Formula  Symmetry  System  Functional  Remark  Top optical phonon [cm⁻¹]  experiment
yttrium copper manganese germanide (YCuMnGe$_{2}$)  I-4m2  -  HSE06  doubtful; without LO-TO splitting  258  -
lanthanum indium bismuth telluride (LaIn$_{2}$BiTe$_{4}$)  P2/m  -  r2SCAN  without LO-TO splitting  134  -
intermetallic Ir$_{3}$Ga$_{2}$Al  P4/mmm  -  HSE06  without LO-TO splitting  392  -
ordered AlSI$_{0.5}$Br$_{0.5}$  Cm  shear strain of +3.6% between the [010] and [100] directions  rev-vdW-DF2  without LO-TO splitting  474  -
barium gold germanide (BaAuGe$_{2}$)  R-3m  -  PET-OMat-S (machine-learned potential)  without LO-TO splitting  175  -
In4AlPAs4  Imm2  +3% uniaxial strain along [100]  PET-OMAD-S (machine-learned potential)  without LO-TO splitting  334  -
PdAgZn  I4mm  -  PET-OMAD-S (machine-learned potential)  without LO-TO splitting  199  -
ordered YAl$_{0.5}$In$_{0.5}$Cl$_{4}$  P-1  -  r²SCAN+rVV10  without LO-TO splitting  267  -
intermetallic Sc$_{2}$Pd$_{2}$CuAu  Amm2  using the Sc$_{2}$Pd$_{2}$AgAu cell parameters  PBEsol  without LO-TO splitting  236  -
zinc sulfide (ZnS)  P3m1  -  PBEsol  without LO-TO splitting  339  ZnS (F-43m): highest zone-centre phonon 278 cm⁻¹ (at 16 K, by Raman scattering)
silver aluminum tin sulfide (AgAlSnS$_{4}$)  I-4  -  MACE-MPA-0 (machine-learned potential)  without LO-TO splitting  417  -
lithium vanadium oxide (Li$_{5}$VO$_{5}$)  C2/m  -  PET-OMAD-S+D3(BJ) (machine-learned potential)  without LO-TO splitting  704  -
AgGeSeS$_{2}$  C2/m  (001) plane strained biaxially by +1.5%  rVV10  without LO-TO splitting  365  -
ordered In$_{0.5}$Al$_{0.5}$P$_{0.75}$As$_{0.25}$  R3m  -1% uniaxial deformation along [0001]  PBEsol  without LO-TO splitting  440  -
A15 Cr$_{3}$Pt  Pm-3n  at 6 GPa  HSE06  doubtful: the run may have ended in a false, metastable or unconverged electronic or spin state; without LO-TO splitting  254  -
magnesium copper zinc oxide (MgCu$_{2}$Zn$_{2}$O$_{5}$)  R3m  -  r2SCAN  without LO-TO splitting  581  -